Crystal & Symmetry & Method & Enthalpy of formation [eV per atom] & measured \\
\hline
CuRb$_2$S$_4$V & Fddd & PBE+D3 & -1.0 & - \\
PrNi5 & P6/mmm & MS2 & -0.2 & formation enthalpy -160.6 kJ/mol (CaCu5 type) \\
A15 Nb3Al & Pm-3n & B3LYP & -0.2 & formation enthalpy -77 kJ/mol (powder, 298 K, Knudsen effusion vapour pressure) \\
NiSO4·H2O & C2/c & RPBE & -1.0 & - \\
L10 RhTi & - & BEEF-vdW & -0.7 & RhTi (phase not stated): formation enthalpy -143 kJ/mol (calorimetry at 1400 K, high-temperature mixing calorimetry) \\
Tl3PS4 & Pnma & HSE06+D3 & -0.5 & - \\
B20 CrSi & - & PBE & -0.3 & formation enthalpy -0.325 eV/atom (298 K) \\
C15 LaPt$_2$ & - & r²SCAN, corrected for spin-orbit coupling & -1.1 & - \\
B20 RuGe & P213 & MACE-MPA-0 (a learned potential that was trained on PBE), at its own relaxed structure and not DFT's & -0.3 & - \\
Br$_5$Pb$_2$Rb & I4/mcm & LAK & -1.4 & - \\
cubic BaO$_3$Zr & Pm-3m & SCAN & -3.6 & formation enthalpy -1779.5 kJ/mol, or -3.6886 eV/atom (298 K) \\
ZrS3 & P21/m & rVV10 & -1.3 & formation enthalpy -619.8 kJ/mol (powder, assessed value from Chemical Thermodynamics of Zirconium) \\
C14 Al$_2$Zr & P6$_3$/mmc & PBEsol & -0.5 & formation enthalpy -162 kJ/mol (Knudsen effusion) \\
fluorite CdF$_2$ & - & revPBE+D3 & -2.1 & formation enthalpy -700.4 kJ/mol (C1 (fluorite), 298.15 K) \\
HNa & Fm-3m & revTPSS & -0.3 & formation enthalpy -56.3 kJ/mol (rock-salt, 298 K) \\
Li4GeS4 & Pnma & r²SCAN & -1.2 & - \\